WRh7 [Fm-3m] was studied in DFT-PBEsol, where its ΔH<sub>f</sub> equals -0.12 eV/atom.
La<sub>2</sub>YTi [#47] was studied in rev-vdW-DF2, where its ΔH<sub>f</sub> equals 0.19 eV/atom.
GaAlTe<sub>2</sub>Se [#36] was studied in DFT (LDA), where its ΔH<sub>f</sub> equals -0.45 eV/atom.
Within r2SCAN+rVV10, Sr<sub>2</sub>TaNO<sub>3</sub> [#63] is found to have a ΔH<sub>f</sub> of -2.85 eV/atom.
Cu<sub>2</sub>SnSSe<sub>2</sub> [#36] was studied in r2SCAN+D3(BJ)-ATM (remark: doubtful: it includes the strain energy of another functional's geometry), where its ΔH<sub>f</sub> equals -0.36 eV/atom.
Tl<sub>2</sub>YbCl<sub>4</sub> [#139] was studied in r2SCAN+SOC (remark: doubtful: it includes the strain energy of another functional's geometry), where its ΔH<sub>f</sub> equals -1.72 eV/atom.
LaYC<sub>4</sub> [#65] was studied in DFT (r2SCAN), where its ΔH<sub>f</sub> equals -0.38 eV/atom.
YCuInAl<sub>4</sub> [#123] was studied in SevenNet-l3i5 (machine-learned potential), where its ΔH<sub>f</sub> equals -0.27 eV/atom.
Be<sub>2</sub>HgZn<sub>3</sub>Te<sub>6</sub> [#156] was studied in DFT (r2SCAN), where its ΔH<sub>f</sub> equals -0.42 eV/atom.
WPd<sub>6</sub>Zn [#123] was studied in DFT-PBEsol, where its ΔH<sub>f</sub> equals -0.26 eV/atom.
BaIrRhC2 [I-4m2] was studied in DFT (r2SCAN) (remark: doubtful: two programs disagree under PBEsol), where its ΔH<sub>f</sub> equals 0.02 eV/atom.
Within PET-OMat-S (machine-learned potential), NaLiSe [F-43m] is found to have a ΔH<sub>f</sub> of -1.11 eV/atom.
Sc<sub>4</sub>Sb<sub>3</sub>Se [#65] was studied in r2SCAN+SOC, where its ΔH<sub>f</sub> equals -1.31 eV/atom.
SrZn<sub>5</sub> [#191] was studied in AM05, where its ΔH<sub>f</sub> equals -0.17 eV/atom.
VWRhNi [Pmmm] was studied in RPA@r2SCAN (remark: doubtful: it includes the strain energy of another functional's geometry), where its ΔH<sub>f</sub> equals -0.14 eV/atom.
Within MS0, AgInTe<sub>2</sub> [#160] is found to have a ΔH<sub>f</sub> of -0.25 eV/atom. As measured, AgInTe2 (I-42d) has a formation enthalpy of -115 kJ/mol (at 298 K, by electromotive force measurements).